DFT results

cubic Ca6 Ge2 O1 (Fm-3m), constrained to the Ca6Sn2O lattice | PBEsol (remark: without LO-TO splitting) | highest-frequency Γ mode without LO–TO splitting 313 cm^-1
Ba3SrTa2O9 (P-3m1), +2.4% biaxial strain in the (10-10) plane | HSE06 (remark: without LO-TO splitting) | highest-frequency Γ mode without LO–TO splitting 833 cm^-1
ZrWO4 (Pc) | r²SCAN (remark: without LO-TO splitting) | highest-frequency Γ mode without LO–TO splitting 699 cm^-1
MoAs2 (C2/m), +2.25% shear strain between [001] and [010] | PET-MAD-S 1.6 (machine-learned potential) (remark: without LO-TO splitting) | highest-frequency Γ mode without LO–TO splitting 274 cm^-1
tetragonal Ba1 Pb2 Sn1 Te4 (P4/mmm) | MACE-MPA-0 (machine-learned potential) (remark: without LO-TO splitting) | highest-frequency Γ mode without LO–TO splitting 123 cm^-1
gamma-TiAl (P4/mmm) | BEEF-vdW (remark: without LO-TO splitting) | highest-frequency Γ mode without LO–TO splitting 311 cm^-1
Ti2Al (P63/mmc) | PET-OMAD-S (machine-learned potential) (remark: without LO-TO splitting) | highest-frequency Γ mode without LO–TO splitting 359 cm^-1
tetragonal S1 Si1 Y2 (I41/amd) | MACE-MPA-0 (machine-learned potential) (remark: without LO-TO splitting) | highest-frequency Γ mode without LO–TO splitting 294 cm^-1
LaRh2Si2N (I4/mmm), +4.5% biaxial strain in the (100) plane | HISS (remark: without LO-TO splitting) | highest-frequency Γ mode without LO–TO splitting 840 cm^-1
trigonal actinium sesquioxide (Ac2O3) (P-3m1), under an applied pressure of 12 GPa | HSE06 (remark: without LO-TO splitting) | highest-frequency Γ mode without LO–TO splitting 455 cm^-1
hexagonal magnesium boronitride (Mg3BN3) (P63/mmc), (0001) biaxial strain, ε = +1.5% | PBEsol (remark: without LO-TO splitting) | highest-frequency Γ mode without LO–TO splitting 1798 cm^-1
rhombohedral Ir1 Lu2 Ni3 (R-3m) | r²SCAN (remark: without LO-TO splitting) | highest-frequency Γ mode without LO–TO splitting 284 cm^-1
cubic antiperovskite Sr3SnO | optPBE-vdW (remark: without LO-TO splitting) | highest-frequency Γ mode without LO–TO splitting 248 cm^-1
8H-carborundum (P63mc), (0001) biaxial strain, ε = +0.5% | r²SCAN (remark: without LO-TO splitting) | highest-frequency Γ mode without LO–TO splitting 958 cm^-1; vs measured: unstrained SiC (3-layer polytype, F-43m): highest zone-centre phonon 795 cm⁻¹ (Raman)
tetragonal ordered BeS0.5Se0.5 (P-4m2), under an applied pressure of 3 GPa | SOGGA (remark: without LO-TO splitting) | highest-frequency Γ mode without LO–TO splitting 656 cm^-1
LiCuGa2Se4 (I-42m), +1% uniaxial strain along [100], other dimensions held | r²SCAN (remark: without LO-TO splitting) | highest-frequency Γ mode without LO–TO splitting 373 cm^-1